Calculated properties

crystal & symmetry & case & functional & computed band gap [eV] & lab value \\
\hline
orthorhombic perovskite strontium hafnate & No. 62 & on the r2SCAN structure & G0W0@r²SCAN, plus r²SCAN's shift by spin-orbit coupling & 6.47 & SrHfO3 (Pnma): band gap = 6.1 eV (film, spectroscopic ellipsometry) \\
TlAgSe$_2$ & No. 162 & - & HSE06 & 0.00 & TlAgSe2 (phase not stated): band gap = 0.72 eV \\
bixbyite yttrium oxide & - & - & r²SCAN & 4.68 & band gap = 5.6 eV (approximate) \\
orthorhombic lead chloride & - & - & PBE+D3 & 3.83 & band gap = 4.86 eV (probably a direct gap, at an unstated temperature, from optical spectra, on microcrystals embedded in NaCl) \\
Ba2B6O9(OH)4 & P21 & on the r2SCAN structure & HSE06 with spin-orbit coupling & 7.23 & - \\
cubic SrF2 & Fm-3m & - & r²SCANh & 8.64 & - \\
periclase (magnesium oxide) & - & on the r2SCAN structure & CAM-B3LYP & 9.93 & band gap = 7.8 eV (direct) \\
mixed-valence perovskite AuCsBr3 & - & geometry from r2SCAN plus rVV10 nonlocal correlation & HSE06 with spin-orbit coupling & 0.73 & band gap = 1.6 eV (optical measurement) \\
zincospiroffite (Zn$_2$Te$_3$O$_8$) & - & - & r²SCANh & 4.71 & band gap = 3.75 eV (single crystal, optical absorption) \\
β-CdTeO3 & Pnma & - & PBE0 & 4.56 & CdTeO3 (phase not stated): band gap = 3.9 eV (direct) \\
Na$_2$Zn$_3$(SeO$_3$)$_4$ & No. 15 & on the r2SCAN structure & r²SCAN0 & 6.11 & - \\
Mn15Si26 & I-42d & on the r2SCAN structure & HSE06 & 0.31 & band gap = 0.7 eV (single crystal, thermal gap, extrapolated to 0 K, corrected for MnSi precipitates, resistivity vs temperature) \\
3C-aluminum nitride & - & - & vdW-DF3-opt2 & 3.33 & band gap = 5.4 eV (zincblende, 298 K) \\
tetragonal platinum(II) sulfide & - & on the r2SCAN structure & CAM-B3LYP & 4.46 & optical gap = 0.8 eV (298 K) \\
GdB6 & Pm-3m & - & B3LYP & 0.00 & - \\
NbSbO$_4$ & No. 33 & - & HSEsol & 3.68 & band gap = 3.1 eV (powder, diffuse reflectance) \\
aragonite-type lead carbonate & - & - & HSE06 & 4.84 & band gap = 4.4 eV \\
indium antimonide-I & - & - & HSE06, corrected for spin-orbit coupling & 0.00 & band gap = 0.17 eV (zincblende, 300 K) \\
dichromium nitride & No. 162 & - & LDA & 0.00 & band gap = 0 eV (metallic, no gap) \\
thallium tetrathiophosphate & No. 62 & - & PBE0 & 3.71 & band gap = 2.0 eV (from S K emission and absorption edges, error 0.2 eV, X-ray emission and absorption) \\
farringtonite magnesium phosphate & No. 14 & - & BLYP & 5.09 & - \\
orthorhombic beryllium silicon nitride & - & - & r²SCAN+D3 & 5.79 & - \\
potassium sulfide & No. 225 & - & r²SCAN0 & 4.18 & - \\
AgBiP$_2$S$_6$ & No. 2 & on the r2SCAN+rVV10 structure & DD-r²SCANH with spin-orbit coupling & 1.75 & band gap = 1.7 eV (powder, 295 K, diffuse reflectance) \\
epsilon-tellurium tetraiodide & - & - & HSE06, corrected for spin-orbit coupling & 2.30 & - \\
perovskite potassium magnesium fluoride & No. 221 & - & r²SCANh & 9.42 & - \\
Tl3TaS4 & I-43m & - & HSE06, corrected for spin-orbit coupling & 2.77 & band gap = 2.7 eV (optical absorption edge) \\
Cs$_3$Bi$_2$I$_6$Cl$_3$ & No. 164 & on the r2SCAN+rVV10 structure & QSGW & 3.96 & optical gap = 2.07 eV \\
berthierite (FeSb$_2$S$_4$) & - & - & MS2 & 0.72 & - \\
marcasite-type ruthenium diarsenide & No. 58 & on the r2SCAN structure & B3LYP & 1.32 & optical gap = 0.8 eV (powder, 295 K, approximate, diffuse reflectance) \\
rocksalt ytterbium monosulfide & No. 225 & - & r²SCAN0 & 1.80 & band gap = 1.0 eV (approximate) \\
vacancy-ordered double perovskite cesium hexabromostannate & - & on the r2SCAN+rVV10 structure & PBE0 & 3.07 & - \\